Compound	Space group	System	Theory	Remark	Result	measured
orthorhombic W2RuPt	#47	-	DFT-HSE06	-	calculated band gap 0.00 eV	-
tetragonal FrGaO2	#122	-3.6% equibiaxial strain in (001), other strain components zero	DFT-PBEsol	-	min. optical phonon freq. at Γ (imag. as negative) 43.86 cm^-1; average high-frequency dielectric constant 3.971; long-wavelength index of refraction (isotropic average) 1.993; n_e − n_o -0.021	-
half-Heusler TiIrAs	#216	-	SCAN+rVV10	-	CBM effective mass 0.20 mₑ	-
Al3InAs4	P-43m	at 1.5 GPa	DFT-r2SCAN	-	average volume per atom 23.7 Å³/atom	-
rhombohedral KZn2BO3Br2	#155	-	DFT-r2SCAN	-	lattice parameter along the a axis 4.967 Å; c lattice constant 28.36 Å; theoretical density 3.194 g/cm^3; average nearest-neighbor distance 1.942 Å; average distance from Zn to its 3 nearest neighbors 1.947 Å	a = 4.962, c = 28.199 Å (293 K, X-ray diffraction)
tetragonal B2PAs	#122	(100) biaxial strain, ε = +1.6%	GFN1-xTB (tight binding)	-	average volume per atom 12.8 Å³/atom	-
tetragonal Rb2NaInF6	#87	(110) biaxial strain, ε = +2.4%	DFT-PBEsol	-	c lattice constant 8.908 Å; theoretical density 4.145 g/cm^3; average nearest-neighbor distance 2.279 Å; shortest In–neighbor distance in the first coordination shell 2.074 Å; longest center-to-vertex distance in the In coordination polyhedron 2.096 Å; out-of-plane strain ε_⊥ for the (110) orientation -1.366 %	-
monoclinic Ba2MgIn3	#8	(001) biaxial strain, ε = +0.75%	DFT-PBEsol	-	density of states within about 0.2 eV of the Fermi energy 0.578 states/eV per atom; elastic strain energy 0.836 meV/atom; mean biaxial stress (tension positive) 0.518 GPa	-
DyRh2PtB	P4/mmm	-	DFT-r2SCAN	-	formation energy per atom -0.88 eV/atom	-
orthorhombic CsMg2Cd2As3	#47	-	DFT-PBEsol	doubtful	average high-frequency dielectric constant 10.74; direction-averaged lattice contribution to the thermal conductivity at 300 K 1.401 W/(m·K); orientation-averaged phonon thermal conductivity at 300 K for isotopically pure material 1.411 W/(m·K); long-wavelength index of refraction (isotropic average) 3.277	-
orthorhombic HfCu3Se2S2	#35	-	r²SCAN-L	-	average volume per atom 22.2 Å³/atom	-
orthorhombic Ag4Ni	#69	-	DFT-PBEsol	-	average volume per atom 15.3 Å³/atom	-
rhombohedral MgRh2In	#166	-	r²SCAN+rVV10	-	density of states within about 0.4 eV of the Fermi energy 0.337 states/eV per atom	-
In2LuAlSe6	R3	-	DFT (LDA)	doubtful: it includes the strain energy of another functional's geometry	formation energy per atom -0.85 eV/atom	-
PbZn3S2Se2	Pm	on the lattice of HgZn3S2Se2	HISS	-	calculated E_g^dir 2.755 eV	-
tetragonal CoIn4	#139	-	DFT-HSE06	doubtful: a missing or small moment may come from starting with too little spin, or none	formation energy per atom 0.21 eV/atom	-